DFT results

Q: What does DD-r2SCANH give for CaO2 (space group Cmcm)?
A: The computed E_g^dir is 7.204 eV.

Task: estimate the PBEsol result for tantalum titanium nitride (Ta2TiN3) (space group Amm2).
Answer: speed of sound (longitudinal, polycrystalline) 7.122 km/s, aggregate shear-wave velocity V_S 4.251 km/s and elastic-constant Debye temperature T_D 644.1 K

Experiment gives unstrained Ni2V (Immm) a volume of 11.57 Å³/atom (diffraction).
Task: estimate the MACE-MPA-0 (machine-learned potential) result for Pt2Mo-type Ni2V (under biaxial strain of +1.6% in the (010) plane).
Answer: mean atomic volume 11.7 Å3/atom

Q: What does r2SCAN+D3(BJ) give for magnesium hafnium oxide (Mg6HfO8) (space group Fm-3m)?
A: The static dielectric constant ε_0 is 11.1.

Q: What does PBEsol give for magnesium scandium tin oxide (MgSc2SnO6) (space group R3) (at a pressure of 4 GPa)?
A: The static dielectric constant ε_0 is 14.2.

Task: estimate the v2-sregTM result for titanium palladium germanide (TiPdGe) (space group F-43m).
Answer: hole conductivity effective mass (directional harmonic mean) 0.835 m₀

Q: What does PBEsol give for Sn2SiC (space group P3m1)?
A: The crystallographic density D_x is 6.066 g/cm³, the mean NN distance is 2.315 Å, the unit-cell parameter a is 3.264 Å, the unit-cell edge length c is 16.47 Å and the mean distance between the Sn site and its first-shell neighbors is 2.822 Å.

Q: What does r2SCAN+rVV10 give for LiKGeCl6 (space group F-43m)?
A: The mean atomic volume is 24.0 Å3/atom.